First-principles data

Task: estimate the HSE06+D3 result for C₆H₁₀O₆ (#5) (remark: doubtful).
Answer: harmonic average of the effective mass of holes over crystal directions 3.500 m_e

Q: What does DFT-r2SCAN give for Ga₂CdPtBa (#119)?
A: The density of states within about 0.2 eV of the Fermi energy is 0.617 states/eV per atom.

Q: What does BEEF-vdW give for U₃O₈ (#65) (relaxed from C222) (remark: doubtful)?
A: The density of states within about 0.4 eV of the Fermi energy is 0.490 states/eV per atom and the degree of spin polarisation around EF is 92.06 %.

Q: What does WC give for Bi₄SnS₇ (#8) (under uniaxial strain of -1.5% in the [100] direction)?
A: The harmonic average of the effective mass of holes over crystal directions is 0.471 m_e.

Task: estimate the SevenNet-0+D3(BJ) (machine-learned potential) result for ZnK₂Cl₄ (#12).
Answer: atomic volume 24.8 Å^3/atom
Experiment gives ZnK2Cl4 (Pna21) a volume of 28.60 Å³/atom (diffraction).

Task: estimate the PET-OMAD-S (machine-learned potential) result for TiAlMo12 (P2/m) (at 12 GPa).
Answer: atomic volume 14.5 Å^3/atom

Q: What does DFT-PBEsol give for scheelite-type TcKO₄ (#88) (+0.8% (001) biaxial strain)?
A: The calculated Eg is 3.44 eV.

Q: What does DFT-PBEsol give for FeTa2Ga2 (P4/mbm)?
A: The atomic volume is 15.2 Å^3/atom.

Q: What does SevenNet-0 (machine-learned potential) give for RuScNaH₆ (#216)?
A: The Voigt–Reuss–Hill shear modulus is 28.89 GPa, the isotropic Young's modulus in the Voigt–Reuss–Hill (VRH) scheme is 76.27 GPa, the second-order elastic constant C11 is 102.5 GPa, the second-order elastic constant C12 is 54.52 GPa, the second-order elastic constant C44 is 32.71 GPa and the νH is 0.320.

Q: What does HSE06+D3 give for C11H13ClN2O (P-1) (+1.5% uniaxial strain along [100], other dimensions held)?
A: The calculated Eg is 4.21 eV.

Task: estimate the DFT (LDA) result for φ-In₂Ag (#140) (under uniaxial strain of -1.5% in the [001] direction).
Answer: density of states within about 0.2 eV of the Fermi energy 0.387 states/eV per atom

Task: estimate the DFT (LDA) result for Cu₃AsCl₃ (#6).
Answer: density of states within about 0.2 eV of the Fermi energy 0.122 states/eV per atom

Task: estimate the TASK result for Ga₃N₂As (#155).
Answer: calculated Eg 2.74 eV

Q: What does DFT-PBEsol give for TaMnIr2 (Pmmm) (at 6 GPa) (remark: not the ground state)?
A: The atomic volume is 13.9 Å^3/atom.

Q: What does rev-vdW-DF2 give for MoFePb₂O₆ (#123)?
A: The density of states within about 0.2 eV of the Fermi energy is 0.316 states/eV per atom, the degree of spin polarisation around EF is -56.77 % and the highest spin moment of any atom is 3.424 Bohr magnetons.

Q: What does DFT-PBEsol give for MgCo6GaC2 (Fm-3m)?
A: The lattice constant a is 7.410 Å, the ρ_calc is 7.699 g/cm³, the average nearest-neighbor distance is 2.006 Å, the shortest bond length from Co to its first coordination sphere is 1.853 Å and the d_max from Co to its first coordination shell is 1.853 Å.

Task: estimate the PBEsol+SOC result for FeLa₂MgO₆ (#12).
Answer: density of states within about 0.2 eV of the Fermi energy 0.540 states/eV per atom, highest spin moment of any atom 1.676 Bohr magnetons and largest magnitude of the atomic orbital moment μL 0.074 Bohr magnetons

Task: estimate the DFT-PBEsol result for PdIr (#141).
Answer: density of states within about 0.2 eV of the Fermi energy 1.094 states/eV per atom, mean magnitude of the group velocity on the Fermi surface 4.038 10⁵ m/s, Voigt–Reuss–Hill shear modulus 133.2 GPa, isotropic Young's modulus in the Voigt–Reuss–Hill (VRH) scheme 347.6 GPa, second-order elastic constant C11 425.9 GPa and second-order elastic constant C12 233.0 GPa

Q: What does DFT-r2SCAN give for Ca2PdCuP2 (P-6m2) (-1% biaxial strain in the (0001) plane)?
A: The density of states within about 0.2 eV of the Fermi energy is 0.190 states/eV per atom, the strain energy Es is 3.167 meV atom⁻¹ and the average in-plane normal stress (+ tensile, − compressive) is -2.604 GPa.

Task: estimate the r²SCAN+rVV10 result for C3H3BrO2 (Cmc21).
Answer: median optical transition energy 8.824 eV

Q: What does DFT-r2SCAN give for Ti₂HfN₃ (#12) (-1% (010) biaxial strain)?
A: The atomic volume is 10.1 Å^3/atom.

Task: estimate the DFT-r2SCAN result for SiCoGe (#62) (under uniaxial strain of -2% in the [010] direction).
Answer: density of states within about 0.4 eV of the Fermi energy 0.546 states/eV per atom, strain energy Es 2.907 meV atom⁻¹ and stress along the uniaxial loading direction (positive for tension) -3.064 GPa

Task: estimate the MACE-MPA-0+D3(BJ) (machine-learned potential) result for Lu₂S₃ (#166) (+2% (0001) biaxial strain).
Answer: strain energy Es 6.538 meV atom⁻¹ and average in-plane normal stress (+ tensile, − compressive) 2.090 GPa

Q: What does DFT-PBEsol give for chalcopyrite MgGeAs₂ (-1.2% (100) biaxial strain)?
A: The electron effective mass m* is 0.07 m_e.